DFT results

| Crystal | Symmetry | System | measured | Theory | Remark | Result |
|---|---|---|---|---|---|---|
| ScAlBN3 | P3m1 | - | - | DFT (PBEsol) | without LO-TO splitting | highest zone-center phonon 1037 cm-1 |
| anatase-type ZrO$_{2}$ | I4$_{1}$/amd, #141 | +0.5% strain applied along the [001] axis | - | rigid-ion Morse (force field) | - | energy relative to the unstrained cell 0.200 meV/atom; uniaxial stress, positive in tension 0.902 GPa |
| Pt$_{5}$InAs | P4/mmm, #123 | - | - | DFT (PBE) | - | lowest optical phonon at the zone centre (negative if imaginary) 63.33 cm⁻¹ |
| Zn$_{2}$Ge$_{2}$AsP$_{3}$ | C2, #5 | - | - | r2SCAN meta-GGA | doubtful | electron effective mass 0.23 m_e |
| SrSnNbTiO$_{6}$ | F$\bar{4}$3m, #216 | under 5 GPa pressure | - | r2SCAN+rVV10 | - | density of states within about 0.2 eV of the Fermi level 0.249 states/eV per atom |
| NbMn$_{2}$Al | Fm$\bar{3}$m, #225 | +1% (001) biaxial strain, out-of-plane dimension fixed | - | SevenNet-0 (machine-learned potential) | - | energy relative to the unstrained cell 3.765 meV/atom; mean in-plane stress, positive in tension 4.031 GPa |
| NbSi$_{3}$C$_{2}$Ge$_{2}$ | Amm2, #38 | - | - | GFN1-xTB (tight binding) | doubtful: it relaxed to a cell whose proportions differ from the given one's by over 8% | volume 16.3 Å³/atom |
| NaFeO2 | C2/m | -0.75% biaxial strain in the (001) plane | unstrained NaFeO2 (R-3m): saturation moment per atom = 1.25 μB (in a saturating field, pulsed-field magnetization to 25 T) | DFT (PBE) | - | magnetic moment 0.00 μB/atom |